{"formula": "C2H14F4O5SeZr", "sg": "No. 2", "xc": "rVV10", "remark": "doubtful", "hole conductivity effective mass (directional harmonic mean) [m0]": 6.556}
{"formula": "C4H10N2O2", "sg": "No. 62", "case": "+0.8% biaxial strain in the (100) plane", "xc": "PBEsol+D3", "hole conductivity effective mass (directional harmonic mean) [m0]": 3.175}
{"formula": "chalcopyrite copper gallium telluride", "case": "-1.5% uniaxial strain along [100]", "measured": "CuGaTe2 (I-42d): hole mass = 0.65 m_e (powder, doped, 300 K, density-of-states mass from measured Seebeck and Hall data)", "xc": "r2SCAN", "hole conductivity effective mass (directional harmonic mean) [m0]": 0.169, "E(ε) − E(0) [meV per atom]": 0.936, "applied uniaxial stress (σ > 0 for tension) [GPa]": -0.723}
{"formula": "GaNaTe2", "sg": "No. 66", "xc": "PBEsol", "remark": "doubtful: the gap is so narrow that the bands may be inverted", "hole conductivity effective mass (directional harmonic mean) [m0]": 0.679}
{"formula": "C2N4O4S3", "sg": "No. 15", "xc": "r2SCAN+D3(BJ)", "hole conductivity effective mass (directional harmonic mean) [m0]": 3.285}
{"formula": "w-aluminum nitride", "case": "+2.25% shear strain between [11-20] and [1-100]", "xc": "HLE17", "hole conductivity effective mass (directional harmonic mean) [m0]": 0.754}
{"formula": "Cs2HKO8Se2", "sg": "No. 12", "xc": "WC", "remark": "doubtful", "hole conductivity effective mass (directional harmonic mean) [m0]": 5.774}
{"formula": "Ca2GeO4", "sg": "I4/mmm", "case": "at 16 GPa", "xc": "mTASK", "hole conductivity effective mass (directional harmonic mean) [m0]": 1.276}
{"formula": "Ac2HfN2O2", "sg": "No. 139", "xc": "PBEsol", "remark": "doubtful", "hole conductivity effective mass (directional harmonic mean) [m0]": 0.342}
{"formula": "HfS5TeZr2", "sg": "No. 1", "case": "+1% biaxial strain in the (001) plane", "xc": "rev-vdW-DF2", "hole conductivity effective mass (directional harmonic mean) [m0]": 0.711, "E(ε) − E(0) [meV per atom]": 1.910, "avg. in-plane stress (+ = tension) [GPa]": 1.337}
{"formula": "Cs2InSb", "sg": "No. 11", "case": "-1% uniaxial strain along [010]", "xc": "revTPSS", "hole conductivity effective mass (directional harmonic mean) [m0]": 1.190}
{"formula": "C6H8Cl2N2Ni", "sg": "No. 13", "xc": "HSE06", "remark": "doubtful", "hole conductivity effective mass (directional harmonic mean) [m0]": 2.717}
{"formula": "BiO6Pb2Sc", "sg": "No. 148", "case": "+1.5% uniaxial strain along [0001], other dimensions held", "xc": "PBEsol", "remark": "doubtful", "hole conductivity effective mass (directional harmonic mean) [m0]": 1.569}
{"formula": "AlB4N5", "sg": "I-4", "case": "+1.5% uniaxial strain along [001]", "xc": "TPSS", "hole conductivity effective mass (directional harmonic mean) [m0]": 0.606, "E(ε) − E(0) [meV per atom]": 2.338, "applied uniaxial stress (σ > 0 for tension) [GPa]": 7.728}
{"formula": "H2O3Sn2", "sg": "No. 148", "xc": "rev-vdW-DF2", "remark": "doubtful: two programs disagree under rev-vdW-DF2", "hole conductivity effective mass (directional harmonic mean) [m0]": 1.534}
{"formula": "LiO4ScZn2", "sg": "No. 39", "xc": "r2SCAN", "hole conductivity effective mass (directional harmonic mean) [m0]": 2.775, "total-energy difference E − E(ordered I-42m) [meV per atom]": 13.02}